* h-W2N3, +1.2% uniaxial strain along [0001]: HSE06+D3(BJ) calculated band gap 0.00 eV
* MoPt2-type VNi2, +3.6% biaxial strain in the (001) plane: r2SCAN meta-GGA volume 11.6 Å³ per atom [lab value: unstrained VNi2 (Immm): volume 11.57 Å³/atom (diffraction)]
* BNH2 (P43212), at 1 GPa: non-SCC DFTB+LJ (tight binding) calculated band gap 5.86 eV
* magnesium cadmium zinc oxide Mg3CdZn3O7 (R3m, No. 160), -2.4% biaxial strain in the (0001) plane: r2SCAN meta-GGA strain normal to the (0001) plane 1.724 %
* Nb8Mn (I4/mmm): GFN1-xTB (tight binding) bulk modulus 99 GPa
* iron lead silicide Fe6PbSi (R-3m, No. 166): LAK net magnetic moment 2.05 μB per atom
* C2H6Br5SeTa (Cmc21, No. 36), -0.8% biaxial strain in the (100) plane: optB88-vdW (remark: doubtful) mean electron effective mass 3.75 electron masses
* ThSeF2 (Pmmn): r2SCAN meta-GGA calculated band gap 2.51 eV
* Ge4SSe2Te (I-42m, No. 121): DFT (PBEsol) lowest optical phonon at the zone centre (negative if imaginary) -111.6 cm⁻¹
* intermetallic NiAg2Cu4 (R3m, No. 160): DFT (PBEsol) lattice constant a 2.649 Å, lattice constant c 44.40 Å, density 9.758 g/cm³, mean distance to the nearest neighbour 2.530 Å
* Al2Ge2TeSe (P2/m), on the lattice of Al2Si2TeSe: HSE06 hybrid DFT calculated band gap 1.43 eV
* mercury zinc sulfide Hg2Zn5S7 (I-4m2, No. 119), -3% biaxial strain in the (001) plane: HSE06 hybrid DFT calculated band gap 1.67 eV